titanium hafnium carbide (TiHfC2) in P6_3mc, hexagonal | DFT (PBE) | formation energy from the elements -0.43 eV/atom
hafnium zirconium niobium nitride (HfZrNbN3) in P3m1, trigonal | r2SCAN meta-GGA (remark: doubtful: it includes the strain energy of another functional's geometry) | formation energy from the elements -1.65 eV/atom
epsilon-FeSi in P213 | MACE-MPA-0 (machine-learned potential) | formation energy from the elements -0.51 eV/atom; vs measured: formation enthalpy -18.8 kcal/mol, or -0.408 eV/atom (293 K, aluminium solution calorimetry)
Ge2Si3 in R3m, rhombohedral | MS2 (remark: doubtful: it includes the strain energy of another functional's geometry) | formation energy from the elements 0.04 eV/atom
rubidium sodium lithium sulfide (Rb3NaLi4S4) in P-43m, cubic | DFT (PBE) | formation energy from the elements -0.89 eV/atom
intermetallic ZnSn3 in P6_3/mmc, hexagonal | PET-OMAD-S (machine-learned potential) | formation energy from the elements 0.10 eV/atom
mercury zirconium hydride (HgZrH6) in R-3m, rhombohedral | PET-MAD-S 1.6 (machine-learned potential) | formation energy from the elements 0.14 eV/atom
AlIn5Sb4As2 in Cm, monoclinic | DFT (PBEsol) | formation energy from the elements -0.11 eV/atom
In2PBr in R3m, rhombohedral | PBE+D3(BJ) | formation energy from the elements -0.23 eV/atom
indium aluminum telluride (InAlTe2) in R-3m, rhombohedral | PET-OMAD-S (machine-learned potential) | formation energy from the elements -0.31 eV/atom
palladium lead silicide (Pd4PbSi) in Pmmn, orthorhombic | MACE-MPA-0 (machine-learned potential) | formation energy from the elements -0.38 eV/atom
aluminum tantalum oxide (AlTaO4) in I4_1md, tetragonal | DFT (PBEsol) | formation energy from the elements -2.99 eV/atom
GeS in Cmcm, orthorhombic | rVV10 | formation energy from the elements -0.39 eV/atom; vs measured: GeS (orthorhombic, Pnma): formation enthalpy -69 kJ/mol
tungsten molybdenum rhenium sulfide (WMo2ReS8) in Pmm2, orthorhombic | r²SCAN+D3(BJ) | formation energy from the elements -0.88 eV/atom
HfGe2SiO8 in Cmm2, orthorhombic | DFT (PBEsol) | formation energy from the elements -2.34 eV/atom
iron copper boride (FeCuB8) in C2/m, monoclinic | PET-OMat-S (machine-learned potential) | formation energy from the elements 0.22 eV/atom
cubic ZrPbO3 | DFT (PBEsol) | formation energy from the elements -2.53 eV/atom
TiMn2 in P63/mmc | DFT (PBE) (remark: doubtful: it includes the strain energy of another functional's geometry) | formation energy from the elements -0.23 eV/atom; vs measured: formation enthalpy -87 kJ/mol (give or take 0.023, at 298 K, by drop calorimetry)
CuTa2P3F3 in Cm | DFT-LDA | formation energy from the elements -1.22 eV/atom
scandium gallium aluminum oxide (Sc2GaAlO6) in R3, rhombohedral | SevenNet-0+D3(BJ) (machine-learned potential) | formation energy from the elements -3.07 eV/atom
yttrium scandium aluminum nitride (YScAl2N4) in R-3m, rhombohedral | DFT (PBE) (remark: doubtful: it includes the strain energy of another functional's geometry) | formation energy from the elements -1.38 eV/atom
calcium gallium carbide (CaGa2C2) in P2/m, monoclinic | DFT (PBE) | formation energy from the elements 0.49 eV/atom
Zn6S5Se in P3m1, trigonal | PBE+D3(BJ) (remark: doubtful: it includes the strain energy of another functional's geometry) | formation energy from the elements -0.82 eV/atom
RuNi2 in Fm-3m | DFT (PBE) | formation energy from the elements 0.74 eV/atom